ordered Si0.5Ge0.5 [Cm, monoclinic] was studied in HSE06@PBE, where its computed bandgap equals 1.0 eV. Experiment gives Si0.5Ge0.5 (alloy, amorphous) an optical gap of 1.43 eV (film, hydrogenated a-Si,Ge:H, about 50 at.% Ge, magnetron sputtered, Tauc plot).

ordered ZnGe0.25Si0.75N2 [P-4, tetragonal] (ε_biax = +1.6% in the (110) plane) was studied in PBE0@PBE, where its computed bandgap equals 4.9 eV.

VSnS2Se2 [P3m1, trigonal] was studied in PBE, where its computed bandgap equals 0.0 eV.

Within HSE06, Ba3HfTi2O9 (barium hafnium titanium oxide) [P4mm, tetragonal] is found to have a computed bandgap of 3.3 eV.

intermetallic TiVMnRu [P4mm, tetragonal] was studied in PBE, where its computed bandgap equals 0.0 eV.

Within PBE, ordered Hf0.25Zr0.75S2 [Pm, monoclinic] is found to have a computed bandgap of 1.1 eV.

monoclinic ZrO2 [P21/c] was studied in HSE06@PBE, where its computed bandgap equals 5.6 eV. As measured, it has a band gap of 5.83 eV (monoclinic, direct).

Within GW (G0W0@PBEsol), ordered AlSe0.5S0.5 [R3m, rhombohedral] is found to have a computed bandgap of 2.1 eV.

Within WC, Li2SbNbO6 [R-3, rhombohedral] is found to have a computed bandgap of 2.4 eV.

Within LAK, AlTaN2O [C2/m, monoclinic] (ε_biax = +1.6% in the (001) plane) is found to have a computed bandgap of 1.9 eV.

InGaSeTe [R3m] (-3% biaxial strain in the (0001) plane) was studied in LDA (VWN), where its computed bandgap equals 0.0 eV.

vacancy-ordered double perovskite Cs2PtI6 was studied in PBE, where its computed bandgap equals 0.6 eV. In experiments on it, the optical gap is 1.3 eV (powder, UV-vis-NIR with integrating sphere).